DFT results

- SrCa2PbTe2Se2 (P2/m): GLLB-SC (remark: doubtful) electron effective mass 0.35 m_e
- FeGa3 (P4_2/mnm, #136): PET-OMat-S+D3(BJ) (machine-learned potential) volume 15.6 Å³/atom [measured: volume 16.07 Å³/atom (diffraction)]
- 2H-YCuO2 (P6_3/mmc, #194), +0.8% uniaxial strain along [0001]: HSE06 calculated band gap 3.99 eV [measured: unstrained YCuO2 (phase not stated): optical gap 3.5 eV]
- SrHgSi (P6_3/mmc, #194): SOGGA lowest optical phonon at the zone centre (negative if imaginary) 48.79 cm⁻¹
- CdSnGePAs (P1, #1): r²SCAN lattice constant a 3.904 Å, lattice constant b 5.086 Å, lattice constant c 6.590 Å, density 5.635 g/cm³, mean distance to the nearest neighbour 2.507 Å, mean distance from Sn to its 4 nearest neighbours 2.677 Å
- NaSr2AcTeSe3 (Pm, #6): PBEsol electron effective mass 0.43 m_e
- ordered GaSb0.875As0.125 (F-43m, #216): r²SCAN mean lattice thermal conductivity at 300 K 24.03 W/(m K), mean lattice thermal conductivity at 300 K with a single isotope of each element 24.48 W/(m K)
- IrSbP (P2_1/c, #14), -1.5% biaxial strain in the (001) plane: SevenNet-0 (machine-learned potential) energy relative to the unstrained cell 3.941 meV/atom, mean in-plane stress, positive in tension -2.162 GPa
- BaIrRhB2 (F222): r²SCAN density of states within about 0.4 eV of the Fermi level 0.249 states/eV per atom
- MnIr8 (I4/mmm, #139): PBEsol bulk modulus 356 GPa
- Y2NiCu (Amm2): PBEsol density of states within about 0.2 eV of the Fermi level 0.685 states/eV per atom, mean Fermi velocity 3.957 10⁵ m/s, shear modulus (Hill average) 26.43 GPa, Young's modulus (Hill average) 71.38 GPa, Drude plasma energy (mean over directions) 3.899 eV, resistivity times mean free path, ρλ (mean over directions) 14.87 10⁻¹⁶ Ω m²
- antimonselite (Sb2Se3), -2% biaxial strain in the (010) plane: optB88-vdW calculated smallest direct gap 0.837 eV [measured: unstrained Sb2Se3 (orthorhombic, Pnma): smallest direct gap 1.17 eV (298 K)]
- AgAlSTe (I2_12_12_1, #24): PBEsol volume 24.9 Å³/atom
- Ni3InSnSe2 (R-3m): LDA formation energy -0.37 eV/atom
- NiCu2 (C2/m), on the lattice of PtCu2: PBEsol lowest optical phonon at the zone centre (negative if imaginary) 113.4 cm⁻¹
- LiAgAl2Te4 (I-4): PET-MAD-S 1.6 (machine-learned potential) (remark: without LO-TO splitting) highest zone-center phonon 329 cm-1